Fe2RhAu, (100) thin film, film thickness ca. 8 Å, Miller indices {110} in the underlying tetragonal lattice, Ag substitution at the outermost Au positions / vdW-DF-C09 / average DOS within approximately ±0.2 eV of the Fermi level 0.975 states/eV per atom / spin polarization P close to the Fermi level -52.20 % / largest single-site spin moment (m_max) 3.055 μ_B
SnPO3F in P21/c, sheet, 1 layer / HSE06 / EA 2.34 eV
TiV2Mo in F-43m, (110) slab, d_slab = 6.5 Å / r2SCAN / work function φ 4.74 eV
disodium hexafluorotitanate in P-31m, neutral Na interstitial, 27-atom host supercell, chemical potentials taken from the elemental phases / SOGGA (remark: doubtful: it includes the strain energy of another functional's geometry) / defect formation enthalpy ΔHf -0.67 eV
CaPdIn4 in P2_1/m, neutral In vacancy (next to 3 Ca, 6 In and 3 Pd), 24-atom host supercell / r2SCAN+SOC / average DOS within approximately ±0.4 eV of the Fermi level 0.411 states/eV per atom
red copper oxide in Cmcm, (100) slab, d_slab = 5.5 Å / r2SCAN / ionization potential 4.71 eV; vs observed: Cu2O (Pn-3m): ionisation energy 5.15 eV (photoemission threshold)
InGa5Se2S4 in Cm, two-dimensional structure, 1-layer slab / LAK (remark: doubtful) / EA 3.58 eV
ordered Mg0.5Zn0.5S0.875Se0.125 in P3m1, neutral Zn vacancy (site 3 of 4), 48-atom host supercell / BEEF-vdW / total magnetic moment per cell 1.963 μ_B / largest single-site spin moment (m_max) 0.280 μ_B
scandium(III) phosphate in Cmcm / GAM / mean atomic volume 12.2 Å³/atom; vs observed: ScPO4 (I41/amd): volume 10.43 Å³/atom (diffraction)
zinc tantalate in Imm2 / r2SCAN+rVV10 (remark: doubtful) / hole eff. mass (directional harmonic avg.) 1.584 m0
h-triiron tetraoxide in Cmcm / HISS / largest single-site spin moment (m_max) 4.016 μ_B; vs observed: Fe3O4 (Fd-3m): ordered moment 3.82 μB (single crystal, for Fe, 298 K, A (tetrahedral) site, 1.2% Ti, room temperature uncertain)
ordered Ta0.5Nb0.5SiP in P4mm / r2SCAN / average DOS within approximately ±0.4 eV of the Fermi level 0.212 states/eV per atom
La4Sn3 in I-43d, Sb substituting for Sn, 1 in 12 / BEEF-vdW / average DOS within approximately ±0.4 eV of the Fermi level 0.787 states/eV per atom
SrMg6La5, (001) thin film, t_film ≈ 8 Å, surface ∥ parent {110}_cubic, outermost La → Lu / HISS (remark: doubtful) / average DOS within approximately ±0.2 eV of the Fermi level 0.715 states/eV per atom
MgTl2SiTe4 in I-42m, (100) surface, 16.7 Å film / LDA / ionization potential 5.61 eV
La3TiSb5 in P6_3/mcm, As replacing Sb (8-fold site), site fraction 1/20 / r2SCAN / average DOS within approximately ±0.4 eV of the Fermi level 0.317 states/eV per atom
Pb4SnSTe4 in Cm, Bi replacing Te (site 4 of 4), site fraction 1/12 / r2SCAN+rVV10 / lattice parameter a 7.815 Å / lattice parameter b 4.520 Å / lattice constant c 18.37 Å / ⟨dNN⟩ (dopant site, 6-fold coordination) 3.152 Å / change in average atomic volume 0.608 %
K3F2Br in Immm, Se replacing Br, site fraction 1/5 / r2SCAN / total magnetic moment per cell 1 μ_B / largest single-site spin moment (m_max) 0.818 μ_B
Sr2CuO2At in R-3m, Ni replacing Cu, site fraction 1/4 / RS-DDH (remark: doubtful) / calculated maximum bandgap in the neighbourhood of the Fermi energy 3.125 eV
AlBNP in P3m1, (11-20) slab, d_slab = 7.9 Å / PBEsol / EA 3.53 eV
KLaSiSe4 in P2_1, neutral Se antisite on the Si site, 28-atom host supercell, chemical potentials taken from the elemental phases / HSE06 / defect formation enthalpy ΔHf 3.64 eV
ScPdIn5 in P4/mmm, neutral Sc vacancy, 28-atom host supercell / HSEsol / average DOS within approximately ±0.4 eV of the Fermi level 0.297 states/eV per atom
wurtz-stannite CZSiS, Ge replacing Si, site fraction 1/4 / HSE06 / energy of substitution 0.97 eV
Ga5N2P3 in Cm, neutral Ga vacancy (site 4 of 5), 30-atom cell / HSE06 (remark: doubtful: the moment doesn't fit the electron count, so bands are partly filled on this k-mesh) / calculated maximum bandgap in the neighbourhood of the Fermi energy 0.410 eV / calculated occupied-unoccupied gap 0.000 eV / total magnetic moment per cell 2 μ_B / largest single-site spin moment (m_max) 0.586 μ_B
PdPt11Te6 in Cm, middle impurity pair / PBEsol / average DOS within approximately ±0.4 eV of the Fermi level 0.471 states/eV per atom
Te2As2S in R-3m / LDA (remark: without LO-TO splitting) / highest optical phonon frequency at Γ 236 1/cm
trigermanium tetranitride in P31c / HSE06 / calculated maximum bandgap in the neighbourhood of the Fermi energy 3.828 eV / calculated occupied-unoccupied gap 3.828 eV
SrLaZn2Si2, (11-20) thin film, about 8 Å thick, orientation given in the ordered crystal's axes, with cerium in place of the outermost lanthanum / PBEsol / work function φ 3.50 eV
TaNi2Al, (110) thin film, ca. 13 Å thick, outermost nickel exchanged for iron / PBEsol / work function φ 4.53 eV
Mg2TaN3, (100) thin film, ~10 Å thick ({11-20} of the parent hexagonal lattice), outermost Mg replaced by Zn / LDA / ionization potential 6.22 eV
AgZn2GaO4 in I-42m / PBEsol / average DOS within approximately ±0.4 eV of the Fermi level 0.308 states/eV per atom
ordered CdSn0.5Si0.5As2 in I-42m, neutral Cu interstitial, 32-atom host supercell / HSE06 / average DOS within approximately ±0.4 eV of the Fermi level 0.119 states/eV per atom